Simulation summary

Q: What does r2SCAN+U give for Magnéli phase V5O9 in P-1?
A: The volume is 10.1 Å³/atom.
Measurements on it find a volume of 10.09 Å³/atom (diffraction).

Task: estimate the r2SCAN result for beta-B6O.
Answer: volume 7.3 Å³/atom
Experimentally, B6O (R-3m) has a volume of 7.37 Å³/atom (diffraction).

Task: estimate the r2SCAN result for MnPt4 in Cmmm.
Answer: volume 15.0 Å³/atom

Task: estimate the r2SCAN result for Sc2SbO in Pmmn.
Answer: volume 18.0 Å³/atom

Task: estimate the r2SCANh result for rock salt NaH.
Answer: volume 13.8 Å³/atom
Experimentally, it has a volume of 14.53 Å³/atom (diffraction).

Q: What does r2SCAN give for the Ti-Re compound TiRe3 in P63/mmc?
A: The volume is 15.0 Å³/atom.

Q: What does r2SCAN give for yttrium carbide (Y3C2) in P-3m1?
A: The volume is 21.3 Å³/atom.

Task: estimate the r2SCAN+U result for barium manganese titanium oxide (Ba2MnTiO6) in R-3m.
Answer: volume 13.0 Å³/atom